DFT results

## orthorhombic BaCaZnP2(100) slab [Cmc2_1, no. 36], film 8.3 angstroms in thickness
HSE06 hybrid DFT results
mean distance to the nearest neighbour: 2.598 Å
distance between the film's outermost nuclei: 6.505 Å
shortest distance between two atoms: 2.327 Å

## Cd4La3GdPd8 [R-3m]
DFT (PBEsol) results
volume: 20.9 Å³ per atom

## rhombohedral Ca2LaTaO6 [R-3, no. 148], neutral lanthanum on the calcium site (La(Ca)), calculated in a cell of 30 atoms
r²SCAN+D3(BJ)-ATM results
theoretical widest gap near the Fermi level: 3.758 eV
theoretical gap between filled and empty levels: 0.450 eV

## body-centered cubic Mo
DFT (PBEsol) results
volume: 15.3 Å³ per atom
measured: volume = 15.57 Å³/atom (diffraction)